Crystal, Symmetry, Case, Functional, Remark, Result, measured
GePSbZn, Pmm2, -, PBE, -, average DOS within approximately ±0.2 eV of the Fermi level 0.178 states/eV per atom; mean Fermi velocity ⟨vF⟩ 3.596 10⁵ m/s, -
GeMg₄N₈Si₂Sn, P1, +2.25% uniaxial deformation along [100], PBE, -, lattice constant a 5.281 Å; cell parameter along the b axis 5.525 Å; c 6.625 Å; theoretical density 3.924 g cm⁻³; mean NN distance 1.883 Å; min. Sn–1NN distance 2.038 Å, -
O₂Si, C2, shear strain of +3.6% between the [100] and [010] directions, PBEsol, -, strain energy per atom 0.977 meV per atom; shear stress component 0.503 GPa, -
NiO₆Ti₃, R3, -, PBE, -, lattice constant a 5.053 Å; c 14.16 Å; theoretical density 4.744 g cm⁻³; mean NN distance 1.942 Å, -
3C-CSi, -, -, GFN1-xTB (tight binding), without LO-TO splitting, highest-frequency Γ mode without LO–TO splitting 687 cm^-1, "highest zone-centre phonon = 797.5 cm⁻¹ (3C (zinc blende), 292 K, FTIR reflectance)"
NbSe₂SnTe₂, -, free-standing 2D crystal, MS2, -, average DOS within approximately ±0.2 eV of the Fermi level 0.414 states/eV per atom, -
C₃Ge₃Nb₂Pb₄, P3m1, -, PET-MAD-S 1.6 (machine-learned potential), doubtful: it relaxed to a cell whose proportions differ from the given one's by over 8%, heat of formation 0.69 eV per atom, -
B2 CuZr, -, -, MEAM (force field), -, cell volume per atom 17.3 Å^3/atom, -
Ir₅Sn₇, I4mm, under biaxial strain of -4.5% in the (001) plane, PBE, -, perpendicular strain ε⊥ along the (001) normal 3.689 %, -
CuMnO2, P-1, -, vdW-DF-cx, -, largest on-site spin moment 3.477 μ_B, "ordered moment = 3.03 μB (triclinic low-temperature crednerite (C-1 setting), for Mn, 4 K, neutron powder diffraction)"
AlO₄P, I4̄, +2.4% uniaxial deformation along [110], AM05, -, cell volume per atom 15.0 Å^3/atom, unstrained AlO4P (P3121): volume = 12.86 Å³/atom (diffraction)
Fe₃Ge₈Mn, C222, +2% uniaxial deformation along [010], PBE, -, calculated band gap 0.00 eV, -